Crystal	Space group	Case	Method	Remark	Result	observed
cubic CaLaAuGa	F-43m, No. 216	-	PET-OMat-S (machine-learned potential)	-	lowest ω_opt(Γ) (< 0 if imaginary) 57.75 cm-1	-
monoclinic Cs4AuCuAs2	C2/m, No. 12	+1.5% axial strain along [100] at fixed cross-section	r2SCAN	doubtful	average electronic part of the relative permittivity 6.257; long-wavelength refractive index n∞ averaged over polarisation directions 2.501	-
orthorhombic La2RhAu	Amm2, No. 38	-	PBEsol	-	B0 80 GPa	-
tetragonal In4PbS3	I4/mmm, No. 139	-	r2SCAN	-	computed band gap 0.00 eV	-
cubic ordered Cd0.75Zn0.25O	P-43m, No. 215	-0.5% (110) biaxial strain	r2SCAN	-	computed Eg^dir 0.192 eV	unstrained Cd0.75Zn0.25O (alloy, Fm-3m): optical gap = 2.8 eV
tetragonal Ti2ZnGe	I4/mmm, No. 139	-	PBEsol	-	V/N 14.8 Å³ per atom	-
tetragonal HgSc2Se4	P-42m, No. 111	fixed HgGa2Se4 cell	HSE06	-	average nearest-neighbor distance ⟨dNN⟩ 2.547 Å; ⟨d⟩ from the Sc site to its 4 NNs 2.535 Å	-
orthorhombic LaPd4Cu	Cmmm, No. 65	-	r2SCAN+SOC	-	V/N 17.8 Å³ per atom	-
monoclinic Sb4Se4TeS	P2/m, No. 10	-1.5% (001) biaxial strain	rev-vdW-DF2	without LO-TO splitting	maximum zone-center phonon frequency (no LO-TO splitting) 202 cm-1	-
tetragonal K5AgO2Te	P4/mmm, No. 123	-	PBEsol	-	V/N 29.2 Å³ per atom	-
HfAgNiCu	Pmmm	-	LDA	-	near-Fermi-level density of states (DOS, window half-width ≈ 0.2 eV) 0.586 states/eV per atom; mean Fermi velocity ⟨vF⟩ 4.544 10⁵ m/s	-
cubic Ba3GeO5	P-43m, No. 215	-	MS1	-	V/N 19.3 Å³ per atom	-
rhombohedral Ba2SrMn2O8	R-3m, No. 166	-	PBEsol+SOC	-	net spin moment 0.31 μB/atom	-
monoclinic SrGa4S7	C2/c, No. 15	-	SevenNet-l3i5 (machine-learned potential)	-	V/N 25.2 Å³ per atom	-
NaYS2	P-3m1	-	MS2	-	computed Eg^dir 3.335 eV	-
tetragonal TiVN	P4/mmm, No. 123	-	SCAN+rVV10	-	computed band gap 0.00 eV	-
monoclinic Ti7MnGe4	C2/m, No. 12	+1.6% (001) biaxial strain	PET-OMAD-S (machine-learned potential)	-	strain-induced change in total energy 7.623 meV per atom; avg. in-plane stress (+ = tension) 4.902 GPa	-
orthorhombic ordered AlAs0.6Sb0.4	Imm2, No. 44	-	PBEsol	doubtful	average electronic part of the relative permittivity 10.84; lattice thermal conductivity at 300 K, averaged over x, y and z 26.02 W/(m K); κl,avg (300 K, no isotope scattering) 26.29 W/(m K); long-wavelength refractive index n∞ averaged over polarisation directions 3.293	-
cubic IrCd2	Fm-3m, No. 225	-	N12-SX	-	V/N 21.4 Å³ per atom	-
tetragonal Cs2MgH4	I4/mmm, No. 139	-	HSE06	-	V/N 19.8 Å³ per atom	Cs2MgH4 (Pnma): volume = 23.59 Å³/atom (diffraction)
monoclinic SiBr2Cl	C2/m, No. 12	at 2 GPa	MACE-MPA-0+D3(BJ) (machine-learned potential)	-	V/N 29.8 Å³ per atom	-
GaAl2P3	P3m1	-2.4% uniaxial strain along [0001], other dimensions held	r2SCAN	-	average nearest-neighbor distance ⟨dNN⟩ 2.334 Å; shortest Al–neighbor distance in the first coordination shell 2.331 Å; distance from Al to its farthest first-shell neighbor 2.352 Å	-
hexagonal CsZnP	P-6m2, No. 187	-	LAK	-	average electron effective mass 0.24 m_0	-
LaHf2In3	P4/mmm	-	PET-OMat-S (machine-learned potential)	without LO-TO splitting	maximum zone-center phonon frequency (no LO-TO splitting) 151 cm-1	-